Calculated properties

Within DFT-LDA, ZnTe [F-43m] (remark: without LO-TO splitting) is found to have a highest phonon wavenumber at q = 0 (without LO–TO splitting) of 193 cm⁻¹. In the lab, ZnTe (F-43m) shows a highest zone-centre phonon of 177 cm⁻¹ (zinc blende, single crystal, 300 K, off-resonance Raman).